DFT results

crystal	symmetry	observed	method	volume [Å³ per atom]
rhombohedral VTe2	R3m, #160	VTe2 (C2/m): volume = 24.47 Å³/atom (diffraction)	DFT-r2SCAN	27.4
rhombohedral HoInS3	R32, #155	-	r2SCAN+rVV10	23.4
orthorhombic BaSrHf2O6	Imm2, #44	-	r2SCAN+rVV10	14.0
trigonal Ni2PdO3	P-3m1, #164	-	r2SCAN+U	9.9
tetragonal CsGaS2	I-42d, #122	CsGaS2 (C2/c): volume = 30.83 Å³/atom (diffraction)	DFT-PBE	29.6
Ra2LaBiO6	C2/m	-	r2SCANh	17.4
tetragonal EuV2Os4Si2	I4/mmm, #139	-	DFT-r2SCAN	15.7
rhombohedral TiV3O6	R3, #146	-	r2SCAN+U	10.3
orthorhombic TlLuF4	Cmcm, #63	-	DFT-HSE06	20.4
monoclinic Li2PtO2	C2/m, #12	-	DFT-r2SCAN	10.6
orthorhombic FeRhSi	Pnma, #62	-	DFT-r2SCAN	12.9
BaPt3ZnAl4	Cmcm	-	DFT-PBEsol	18.9
orthorhombic Fr2MgSnTe4	Fddd, #70	-	r2SCAN+rVV10	44.4
orthorhombic LaOs2B2	Fddd, #70	-	DFT-r2SCAN	15.4
VMnFe2Sb2	P-4m2	-	r2SCAN+rVV10	17.1
tetragonal Na6AgO2Cl	P4/mmm, #123	-	DFT-PBEsol	18.7
Ta3Nb4B2C6	R-3m	-	DFT-r2SCAN	10.8
trigonal GaTeI	P3m1, #156	-	DFT-r2SCAN	36.5
SrZnB2O5	C2	-	DFT-r2SCAN	11.8
ScIr4Ga3	Im-3m	-	DFT-r2SCAN	14.4
AgZn2AlTe4	I-42m	-	HSEsol	28.9
elpasolite Cs2NaYF6	Fm-3m	-	r2SCAN+rVV10	17.9
cubic NaBe4SbO7	F-43m, #216	NaBe4SbO7 (P63mc): volume = 8.89 Å³/atom (diffraction)	DFT-r2SCAN	8.7
rhombohedral KInCr2O8	R-3, #148	-	DFT-r2SCAN	14.3